| Compound | Space group | System | Method | Remark | Result | observed |
|---|---|---|---|---|---|---|
| TaFeNi2 | P4/mmm | - | SevenNet-l3i5 (machine-learned potential) | - | second-order elastic constant C44 74.96 GPa; Poisson's ratio (Voigt–Reuss–Hill average) 0.390; polycrystalline longitudinal sound velocity 5.202 km s⁻¹; polycrystalline transverse sound velocity 2.213 km s⁻¹; Debye temperature from elastic constants 320.6 K | - |
| RhNi6AgAl8 | Cmmm | - | r2SCAN | - | theoretical band gap 0.00 eV | - |
| MnCo3Ga2 | P-3m1 | at a pressure of 3 GPa | optB88-vdW | - | theoretical band gap 0.00 eV | - |
| CTe2 | P42/mnm | - | rev-vdW-DF2 | - | effective mass of electrons 0.61 m₀ | - |
| MgTaPdAu | P4mm | - | PET-OMat-S (machine-learned potential) | - | G_Hill 50.59 GPa; E_Hill 133.4 GPa; second-order elastic constant C11 179.0 GPa; second-order elastic constant C12 99.40 GPa; second-order elastic constant C13 93.17 GPa; second-order elastic constant C33 173.5 GPa | - |
| D0a MoNi3 | - | biaxially strained by +2.4% in the (001) plane | r2SCAN | - | lattice parameter along the a axis 4.299 Å; length of lattice vector b 5.097 Å; c lattice constant 4.335 Å; density 9.511 g/cm^3; avg. NN distance r_NN 2.492 Å; shortest bond length from Mo to its first coordination sphere 2.501 Å | MoNi3 (Pmmn): a = 4.228, b = 5.064, c = 4.448 Å (diffraction, on the paper's own axes) |
| Rb2InGaAs2O | Cm | at a pressure of 3 GPa | r2SCAN | - | theoretical minimum direct band gap 1.591 eV | - |
| Ca4N2Se | Cmcm | at a pressure of 15 GPa | SevenNet-0 (machine-learned potential) | - | cell volume per atom 16.7 Å³ per atom | - |
| TiMo2S2Se4 | P3m1 | -3% uniaxial strain along [1-100] | HSE06+D3(BJ) | - | theoretical band gap 0.00 eV | - |
| Mg2Zn3S2Se3 | Imm2 | +2% equibiaxial strain in (010), other strain components zero | vdW-DF2 | - | effective mass of electrons 0.16 m₀ | - |
| Ru8Ga | I4/mmm | - | r2SCAN | - | cell volume per atom 13.7 Å³ per atom | - |
| Ga5Al3P8 | Amm2 | - | r2SCAN | - | formation enthalpy -0.60 eV per atom | - |
| GdPd2Si2 | I4/mmm | - | HSE06 | - | theoretical band gap 0.00 eV | - |
| Be2Si2P3As | C2 | - | PBEsol | - | G_Hill 66.61 GPa; E_Hill 161.6 GPa; Poisson's ratio (Voigt–Reuss–Hill average) 0.213; polycrystalline longitudinal sound velocity 7.890 km s⁻¹; polycrystalline transverse sound velocity 4.764 km s⁻¹ | - |
| Mn2Al3Ga3 | C222 | biaxially strained by +1.2% in the (001) plane | PBEsol | - | D(E) averaged from about 0.2 eV below to about 0.2 eV above E_F 0.369 states/eV per atom; spin polarisation near the Fermi level 51.83 %; largest on-site spin moment 2.024 μB; average in-plane normal stress (+ tensile, − compressive) 2.693 GPa | - |
| Na6AsPS8 | Pm | - | PBE0 | - | theoretical band gap 4.18 eV | - |
| MnCoPtAl | F-43m | - | OFR2 | - | theoretical band gap 0.00 eV | - |
| InTaO4 | Pnc2 | - | HSE06 | - | theoretical band gap 5.08 eV | - |
| CaRu2BPb2 | P4/mmm | - | PBEsol+DMFT | - | theoretical band gap 0.00 eV | - |
| YSn2N3 | I4/mmm | - | r2SCAN | - | D(E) averaged from about 0.2 eV below to about 0.2 eV above E_F 0.273 states/eV per atom | - |
| Ru2IrCo3Ni2 | Pmmm | -1.5% biaxial strain in the (001) plane | PBEsol+DMFT | - | maximum long-time d-shell magnetic moment in the paramagnetic phase 0.794 μB; highest instantaneous on-site magnetic moment of the d electrons 1.627 μB; quasiparticle mass renormalization 1.816 | - |
| C8H2Cl4O4 | C2/m | at a pressure of 1.5 GPa | r2SCAN+D3(BJ) | doubtful | effective mass of electrons 2.16 m₀ | - |
| Ga2Al4AsP5 | P3m1 | - | PET-OMAD-S (machine-learned potential) | - | bulk modulus B 78 GPa | - |
| Ag2HgSiSTe3 | Cm | - | LDA | - | cell volume per atom 27.2 Å³ per atom | - |